formula; symmetry; case; theory; remark; highest phonon wavenumber at q = 0 (without LO–TO splitting) [cm^-1]; experiment
La4SnSiGe4; P4/m; -; PET-OMat-S (machine-learned potential); without LO-TO splitting; 196; -
CO2; Cmce; -; LDA; without LO-TO splitting; 2391; CO2 (alpha-CO2 (cubic), Pa-3): highest zone-centre phonon = 2344 cm⁻¹ (film, 65 K, infrared transmission spectroscopy)
Cu8In3Sn; R3m; -; PBEsol; without LO-TO splitting; 296; -
Pd8Al; I4/mmm; -; EAM (force field); without LO-TO splitting; 273; -
BaPbCoGe2; #107; -; HSE06; without LO-TO splitting; 218; -
BaRuGeO6; P312; -; SevenNet-l3i5 (machine-learned potential); without LO-TO splitting; 625; -
ZrNbPt12Sb2; #139; -; PBEsol; without LO-TO splitting; 201; -
Cs3KAg2As2; #6; -; PBEsol; without LO-TO splitting; 222; -
PdRu6; #166; -; PBEsol; without LO-TO splitting; 239; -
LuGaCl6; #5; -; PET-MAD-S 1.6+D3(BJ) (machine-learned potential); without LO-TO splitting; 289; -
C16H22O8; #2; at 1 GPa; r2SCAN+D3(BJ); without LO-TO splitting; 3172; -
FeCoNi4; #47; -; MACE-MPA-0 (machine-learned potential); without LO-TO splitting; 246; -